LAK predicts that tantalum nickel sulfide (Ta2NiS5) (No. 63) has a lattice parameter along the a axis of 3.477 angstrom, a lattice constant b of 12.620 angstrom and a c of 15.332 angstrom. Measurements on it find a = 3.415, b = 12.146, c = 15.097 Å (orthorhombic, earlier experimental structure determination, on the paper's own axes). r2SCAN+D3 predicts that KSi2P3 (No. 15) has a lattice parameter along the a axis of 10.112 angstrom, a lattice constant b of 10.110 angstrom, a c of 20.935 angstrom and a crystallographic angle β of 96.93 degrees. OFR2 predicts that sphalerite-type cuprous fluoride has a lattice parameter along the a axis of 4.750 angstrom. rVV10 predicts that orthorhombic dinickel silicide has a lattice parameter along the a axis of 5.039 angstrom, a lattice constant b of 3.750 angstrom and a c of 7.106 angstrom. In the lab, it shows a = 5.001, b = 3.727, c = 7.054 Å (powder, Guinier X-ray diffraction, on the paper's own axes). r2SCANh predicts that ZnSeO3 (Pbca) has a lattice parameter along the a axis of 6.204 angstrom, a lattice constant b of 11.964 angstrom and a c of 7.237 angstrom. Experimentally, it has a = 6.225, b = 11.976, c = 7.188 Å (diffraction, on the paper's own axes). GGA-PBE gives InNbO4 (P2/c) a lattice parameter along the a axis of 4.895 angstrom, a lattice constant b of 5.875 angstrom, a c of 5.200 angstrom and a crystallographic angle β of 91.05 degrees. Measurements on InNbO4 (P2/c) find a = 4.836, b = 5.771, c = 5.144 Å (powder X-ray diffraction, on the paper's own axes). PBE+D3 gives BaV2O6·H2O (P212121) a lattice parameter along the a axis of 7.395 angstrom, a lattice constant b of 9.000 angstrom and a c of 9.861 angstrom. LDA predicts that InGdBa2Te5 (No. 36) has a lattice parameter along the a axis of 4.483 angstrom, a lattice constant b of 19.773 angstrom and a c of 13.758 angstrom. In experiments on InGdBa2Te5 (Cmc21), a = 4.501, b = 20.064, c = 14.078 Å (153 K, diffraction, on the paper's own axes). vdW-DF3-opt2 gives CdCl2-type nickel(II) iodide a lattice parameter along the a axis of 3.915 angstrom and a c of 18.877 angstrom. Experimentally, it has a = 3.892 Å (CdCl2 type). r²SCAN predicts that LaAuSb2 (P4/nmm) has a lattice parameter along the a axis of 4.451 angstrom and a c of 10.702 angstrom. As measured, it has a = 4.436, c = 10.432 Å (diffraction). rev-vdW-DF2 gives V2GeC (No. 194) a lattice parameter along the a axis of 2.996 angstrom and a c of 12.103 angstrom. As measured, V2GeC (P63/mmc) has a = 3.003 Å (powder, X-ray diffraction). revPBE gives cubic STO a lattice parameter along the a axis of 3.962 angstrom. When SrTiO3 (Pm-3m) is measured, a = 3.905 Å (perovskite, 298 K). PBE0 gives Sn3HgCs2S8 (No. 19) a lattice parameter along the a axis of 7.833 angstrom, a lattice constant b of 13.408 angstrom and a c of 18.103 angstrom. As measured, it has a = 7.667, b = 12.341, c = 17.901 Å (293 K, diffraction, on the paper's own axes). GGA-PBE gives VNa3B6O13 (No. 19) (remark: it relaxed far from the starting structure) a lattice parameter along the a axis of 7.776 angstrom, a lattice constant b of 10.340 angstrom and a c of 12.875 angstrom. Measurements on it find a = 7.736, b = 10.188, c = 12.57 Å (273 K, diffraction, on the paper's own axes). BLYP gives Ga2BaSi2O8 (No. 15) a lattice parameter along the a axis of 13.758 angstrom, a lattice constant b of 13.508 angstrom, a c of 8.906 angstrom and a crystallographic angle β of 100.73 degrees. PBE0 gives defect chalcopyrite mercury gallium selenide (No. 82) a lattice parameter along the a axis of 5.807 angstrom and a c of 10.890 angstrom. As measured, it has a = 5.715, c = 10.78 Å (defect chalcopyrite, 298 K).